Calculated properties

formula; space group; case; functional; result; expt.
rhombohedral GaTlZnO4; R3m; pressure: 3 GPa; DFT (PBEsol); "a-axis length 3.363 Å; c 25.84 Å; calculated density 7.943 g/cc; mean distance to the closest neighbouring atom 1.987 Å; minimum first-shell distance around Tl 2.246 Å; maximum distance from Tl to its first-shell neighbors 2.263 Å"; -
monoclinic WHfO5; Pm; -; DFT (r2SCAN); "a-axis length 6.380 Å; cell length b 3.781 Å; c 7.496 Å; calculated density 8.129 g/cc; β angle of the conventional unit cell 92.03 deg; minimum first-shell distance around O 1.757 Å"; -
trigonal Mo3WHf2N6; P3m1; pressure: 2 GPa; DFT (r2SCAN); "a-axis length 2.906 Å; c 17.25 Å; calculated density 12.01 g/cc; mean distance to the closest neighbouring atom 2.197 Å; minimum first-shell distance around N 2.172 Å; maximum distance from N to its first-shell neighbors 2.261 Å"; -
tetragonal Al2PAs; P-4m2; -; DFT (PBE); "a-axis length 3.973 Å; c 5.616 Å; calculated density 2.995 g/cc; mean distance to the closest neighbouring atom 2.418 Å; minimum first-shell distance around As 2.462 Å; maximum distance from As to its first-shell neighbors 2.462 Å"; -
Cs3BrI2; P4/mmm; +1.5% biaxial strain in the (001) plane; DFT (PBEsol); "a-axis length 4.489 Å; c 13.20 Å; calculated density 4.573 g/cc; mean distance to the closest neighbouring atom 3.841 Å; minimum first-shell distance around Br 3.784 Å; maximum distance from Br to its first-shell neighbors 3.784 Å"; -
Zr2Hf2Se4Te3S; -; sheet, -1% uniaxial strain along the shortest lattice vector; DFT (PBEsol); "a-axis length 7.436 Å; cell length b 13.06 Å; mean distance to the closest neighbouring atom 2.662 Å; height difference Δz between the highest and lowest atoms 3.453 Å; minimum first-shell distance around Hf 2.511 Å; maximum distance from Hf to its first-shell neighbors 2.886 Å"; -
monoclinic Sn2Ge3SiN8; C2; -; DFT (PBE); "a-axis length 9.988 Å; cell length b 6.957 Å; c 7.057 Å; calculated density 5.673 g/cc; mean distance to the closest neighbouring atom 1.852 Å; β angle of the conventional unit cell 134.7 deg"; -
cubic Cd3Fe2Ge; Fd-3m; -; DFT (PBE); a-axis length 11.84 Å; -
Ga2TeSe; P-6m2; -; PBE+D3(BJ); "a-axis length 3.937 Å; c 16.21 Å; calculated density 5.279 g/cc; mean distance to the closest neighbouring atom 2.512 Å; minimum first-shell distance around Te 2.638 Å; maximum distance from Te to its first-shell neighbors 2.638 Å"; -
trigonal ZnCaO2; P3m1; -2% equibiaxial strain in (0001); DFT (PBEsol); "a-axis length 3.161 Å; c 15.56 Å; calculated density 5.086 g/cc; mean distance to the closest neighbouring atom 2.218 Å; minimum first-shell distance around O 2.173 Å; maximum distance from O to its first-shell neighbors 2.320 Å"; -
hexagonal AlBNP; P-6m2; +1.5% equibiaxial strain in (0001); PBE+D3(BJ); "a-axis length 3.208 Å; c 6.447 Å; calculated density 2.392 g/cc; mean distance to the closest neighbouring atom 1.852 Å; minimum first-shell distance around N 1.852 Å; maximum distance from N to its first-shell neighbors 1.852 Å"; -
monoclinic Mo3W; P2/m; +2.4% [001] uniaxial strain; DFT (r2SCAN); "a-axis length 2.718 Å; cell length b 4.440 Å; c 5.360 Å; calculated density 12.29 g/cc; mean distance to the closest neighbouring atom 2.718 Å; minimum first-shell distance around W 2.718 Å"; -
MgCr2S4; Fd-3m; -; DFT (r2SCAN); "a-axis length 10.17 Å; calculated density 3.239 g/cc; mean distance to the closest neighbouring atom 2.422 Å"; a = 10.143 Å (powder)
VNbCN; P3m1; +3% biaxial strain in the (11-20) plane; DFT (PBE); "a-axis length 3.002 Å; c 5.428 Å; calculated density 6.820 g/cc; mean distance to the closest neighbouring atom 2.134 Å; minimum first-shell distance around Nb 2.206 Å; maximum distance from Nb to its first-shell neighbors 2.258 Å"; -
cubic Sn2CrIn6O9; Fm-3m; -; PBE+U; a-axis length 10.71 Å; -
PdF2-type magnesium fluoride; -; -; DFT (PBEsol); "a-axis length 4.940 Å; calculated density 3.432 g/cc; mean distance to the closest neighbouring atom 2.018 Å; minimum first-shell distance around Mg 2.018 Å; maximum distance from Mg to its first-shell neighbors 2.018 Å"; MgF2 (P42/mnm): density 3.2 g/cm³
monoclinic FeTiTe4; P2/m; -1% equibiaxial strain in (100); rVV10; "a-axis length 6.467 Å; cell length b 3.805 Å; c 6.388 Å; calculated density 6.488 g/cc; mean distance to the closest neighbouring atom 2.680 Å; minimum first-shell distance around Fe 2.642 Å"; -
trigonal FeRuBa2O6; P-3m1; -; PBE+U; "a-axis length 5.776 Å; c 14.17 Å"; -
orthorhombic NiRu2Nb3C3; Pmma; -; DFT (PBE); "a-axis length 11.09 Å; cell length b 2.956 Å; c 6.422 Å"; -
W6C5; C2/m; +0.5% uniaxial strain along [100]; DFT (LDA); "a-axis length 5.274 Å; cell length b 9.077 Å; c 5.221 Å; calculated density 16.39 g/cc; mean distance to the closest neighbouring atom 2.134 Å; minimum first-shell distance around W 2.112 Å"; -
monoclinic Ni6Pd3Fe2Mn; Pm; -; DFT (PBEsol); "a-axis length 5.139 Å; cell length b 3.618 Å; c 8.096 Å; calculated density 9.746 g/cc; mean distance to the closest neighbouring atom 2.487 Å; β angle of the conventional unit cell 108.5 deg"; -
LuNi3Ga2; P-62m; -; DFT (PBE); "a-axis length 8.695 Å; c 4.054 Å"; -
rhombohedral NbTaLi2O6; R-3; +1.5% [1-100] uniaxial strain; DFT (PBE); "a-axis length 5.267 Å; c 13.79 Å; calculated density 5.820 g/cc; mean distance to the closest neighbouring atom 2.000 Å; minimum first-shell distance around O 1.991 Å; maximum distance from O to its first-shell neighbors 2.040 Å"; -
cubic VNaKF6; F-43m; -; DFT (PBEsol); "a-axis length 8.212 Å; calculated density 2.723 g/cc; mean distance to the closest neighbouring atom 2.012 Å"; -